Formula	Space group	System	experimental value	Theory	Remark	Result
In2Ga2Al3As7	#8	V_As⁰ center (site 2 of 7), relative to the pure elements, supercell of 56 atoms	-	PBEsol	doubtful	energy of formation 2.00 eV
TaMoSe4	#6	2D sheet, 1L	-	rVV10	-	work function 5.54 eV
LaRh2Si2N	#139	P_N center, 1 of 5 replaced	-	PBEsol+DMFT	-	maximum PM-phase persistent d-shell moment 0.044 μB; largest instantaneous d-shell moment m_inst 1.164 μB
Li4Sr3Ge2N6	C2/m	neutral N vacancy (4-fold site), 45-atom cell	-	r2SCAN	-	average outward displacement of the defect's nearest neighbors 0.100 Å; maximum host-atom displacement Δr_max 0.274 Å
B20 PtAl	#198	Ir_Pt center, 1 of 16 replaced	-	r2SCAN+SOC	doubtful: it includes the strain energy of another functional's geometry	substitution energy E_sub 0.64 eV
C15 TiCr2	-	Co_Cr center, with 25% cobalt	-	PBEsol	-	DOS within ~0.4 eV of EF 1.146 states/eV per atom
AuCu4	#139	-	-	PBEsol	-	V/N 12.6 Å3/atom
rock-salt indium arsenide	-	Hf_In center, 1 of 16 replaced	-	r2SCAN	-	DOS within ~0.4 eV of EF 0.472 states/eV per atom
(11-20)-oriented HgZn4S3Te2 surface	#160	thickness t = 8.1 Å	-	HSE06	doubtful: it includes the strain energy of another functional's geometry	surface energy σ 0.18 J m⁻²
Ni2Cu3Al3	#189	-	-	PBEsol	-	DOS within ~0.4 eV of EF 0.296 states/eV per atom
BaSrPtZn	R3m	(11-20) surface, 6.7 Å film	-	HSE06	-	theoretical band-gap energy 0.00 eV
BaWO4 (barium tungstate)	#15	Si_O center, 1 of 16 replaced	-	HSE06	-	theoretical width of the largest electronic gap close to EF 2.363 eV; theoretical gap between the highest occupied and lowest unoccupied levels 2.008 eV
TaCu2Zn3	P4/mmm	-	-	r2SCAN	-	V/N 13.5 Å3/atom
BaSrMgAs2	Cmc21	-	-	r2SCAN	-	V/N 30.6 Å3/atom
TiFe3Al2	#123	-	-	PET-OMat-S (machine-learned potential)	-	Hill shear modulus 85.73 GPa; E_VRH 218.3 GPa; elastic stiffness c11 244.5 GPa; elastic stiffness c12 108.8 GPa; elastic stiffness c13 120.2 GPa; elastic stiffness c33 258.5 GPa
(10-10)-oriented MgCuAs surface	#186	thickness t = 17.7 Å	-	HSEsol	-	theoretical band-gap energy 0.00 eV
cubic indium nitride	-	W_In center, 1 of 27 replaced	-	r2SCAN	doubtful	cell spin magnetic moment 0.314 μB; largest on-site spin moment 0.083 μB
(100)-oriented InAlAsSb surface	#31	thickness t = 6.5 Å	-	HSE06	-	theoretical Eg^dir 1.761 eV
Sc8AsP5S2	Immm	-	-	r2SCAN	-	mean separation ⟨d⟩ between phosphorus and its 6 closest neighbors 2.650 Å
(100)-oriented ordered CdSe0.2Te0.8 surface	#119	thickness t = 9.1 Å	-	LDA	doubtful: it includes the strain energy of another functional's geometry	surface energy σ 0.35 J m⁻²
Zr3N2S	#194	-	-	r2SCAN	-	lattice parameter along the a axis 3.291 Å; c-axis length 17.69 Å
ZrFeNi4	#216	Cu_Ni center, 1 of 16 replaced	-	SOGGA	doubtful: it includes the strain energy of another functional's geometry	substitution energy E_sub 0.45 eV
Au5Zn2	C2/c	-	-	SevenNet-0 (machine-learned potential)	-	K0 108 GPa
Tl2VCl5F	#107	-	-	PBEsol	-	largest on-site spin moment 0.958 μB
TlIn3Sc4O8	Pm	-	-	r2SCAN	-	formation energy from the elements -2.52 eV/atom
BaTlAs	#156	Pt_Tl center, 1 of 9 replaced	-	PBEsol	doubtful	substitution energy E_sub 0.17 eV
alpha-copper pyroarsenate	-	-	-	PBE0	not the ground state	theoretical width of the largest electronic gap close to EF 4.087 eV; theoretical gap between the highest occupied and lowest unoccupied levels 4.087 eV; largest on-site spin moment 0.802 μB
(010)-oriented Ca3Pd2Sn3 surface	#12	thickness t = 9.2 Å	-	HSE12s	doubtful: it includes the strain energy of another functional's geometry	surface energy σ 0.95 J m⁻²
(110)-oriented Ti2MoAu surface	#123	thickness t = 4.5 Å	-	HSE06	doubtful: it includes the strain energy of another functional's geometry	surface energy σ 2.00 J m⁻²
Nb5Mo4Al	#123	-	-	PBEsol	-	DOS within ~0.2 eV of EF 0.569 states/eV per atom; Hill shear modulus 78.43 GPa; E_VRH 209.2 GPa; elastic stiffness c11 353.2 GPa; elastic stiffness c12 144.8 GPa; elastic stiffness c13 142.5 GPa
ZnSnO3 (zinc metastannate)	#62	-	ZnSnO3 (R-3): optical gap = 3.7 eV (at an unstated temperature, by optical absorption)	LAK	-	theoretical band-gap energy 2.30 eV
Ge9Si5	Cm	neutral Si vacancy (site 1 of 5), 42-atom cell, Si-rich	-	PBEsol	-	energy of formation 2.51 eV